AM05 run on AlAsIn2P2 (space group P3m1, trigonal) (remark: doubtful: it includes the strain energy of another functional's geometry) finished: energy of formation = -0.28 eV per atom
LAK run on Cd2BiTaO6 (space group R-3), -1% biaxial strain in the (0001) plane finished: mean electron mass = 0.48 electron masses
PBEsol run on Ca2O6RuTa (space group P4/mmm, tetragonal), lattice fixed to that of Sr2RuTaO6 finished: calculated band gap = 0.00 eV
PBE run on SSe3Sn2 (space group P3m1, trigonal) finished: density of states within about 0.2 eV of the Fermi level = 0.416 states/eV per atom
r2SCAN run on Al2GaSiSr (space group P-3m1, trigonal), +2% [1-100] uniaxial strain, lateral dimensions fixed finished: calculated band gap = 0.00 eV
LDA run on TiMoN2 (space group P-6m2) finished: volume = 9.4 Å³ per atom
PBEsol run on B2 CoHf (space group Pm-3m, cubic), P = 4 GPa (remark: not the ground state) finished: lattice constant a = 3.088 Å, density = 13.39 g/cm³, mean distance to the nearest neighbour = 2.674 Å, shortest distance from Co to its first shell of neighbours = 2.674 Å, longest distance from Co to its first shell of neighbours = 2.674 Å, change in volume = -2.223 % [experiment: CoHf (primitive cubic, Pm-3m) at ambient pressure: a = 3.165 Å (powder, mechanically alloyed)]
PBEsol run on alpha-lithium aluminum oxide, under biaxial strain of -2.4% in the (0001) plane finished: strain normal to the (0001) plane = 0.590 %
optB88-vdW run on Sc2SeTe2, sheet, uniaxial ΔL/L_0 = +2% along the in-plane direction orthogonal to a shortest lattice vector finished: hole mass (harmonic mean over directions) = 0.193 m_e, energy relative to the unstrained cell = 2.702 meV/atom, uniaxial stress, positive in tension = 1.503 N/m
HSE06 run on magnesia (space group Fm-3m, cubic), +1.5% [110] uniaxial strain, lateral dimensions fixed finished: calculated smallest direct gap = 5.987 eV [experiment: unstrained MgO (cubic, Fm-3m): band gap = 7.5 eV]
LDA run on cubic perovskite BZO, +2.4% [111] uniaxial strain, lateral dimensions fixed finished: energy relative to the unstrained cell = 6.920 meV/atom, uniaxial stress, positive in tension = 6.643 GPa
r2SCAN run on CoAg2Al (space group P3m1) (remark: doubtful) finished: net moment = 0.34 μB per atom
r2SCAN run on MoN2W (space group Pmc2_1, orthorhombic) finished: energy of formation = -0.40 eV per atom
PBEsol run on HfO6Sr2Ti (space group P4/mmm, tetragonal), P = 3 GPa finished: change in volume = -1.597 %
PET-MAD-S 1.6 (machine-learned potential) run on C3Ge3Hf2Si4 (space group P3m1, trigonal) (remark: doubtful: it includes the strain energy of another functional's geometry) finished: energy of formation = 0.19 eV per atom
PBEsol run on tetragonal diiron arsenide finished: net moment = 1.10 μB per atom
MS2 run on cubic STO (space group Pm-3m, cubic), under biaxial strain of +0.8% in the (110) plane finished: volume = 12.1 Å³ per atom [experiment: unstrained SrTiO3 (Pm-3m): volume = 11.91 Å³/atom (diffraction)]
MEAM (force field) run on L12 MnNi3 (space group Pm-3m, cubic), +2% [111] uniaxial strain, lateral dimensions fixed finished: energy relative to the unstrained cell = 4.011 meV/atom, uniaxial stress, positive in tension = 5.553 GPa
GFN1-xTB (tight binding) run on fluorite-type nickel disilicide, uniaxial [111] strain of -1% (remark: without LO-TO splitting) finished: top optical phonon = 198 cm⁻¹
PBEsol run on AlBN2 (space group P3m1, trigonal) finished: hole mass (harmonic mean over directions) = 0.830 m_e
PBE+D3 run on Au3In4Sn (space group P4mm, tetragonal) (remark: doubtful: it includes the strain energy of another functional's geometry) finished: energy of formation = -0.09 eV per atom
PW91 run on Ge2InSbTe5 (space group Cm, monoclinic), under biaxial strain of +4.5% in the (100) plane (remark: doubtful: the gap is so narrow that the bands may be inverted) finished: hole mass (harmonic mean over directions) = 0.414 m_e
WC run on Al2Cu (space group P4/mmm, tetragonal) (remark: doubtful: it includes the strain energy of another functional's geometry) finished: energy relative to the C2/m structure = 27.67 meV/atom
LDA run on cubic hafnia finished: volume = 10.3 Å³ per atom [experiment: volume = 11.15 Å³/atom (diffraction)]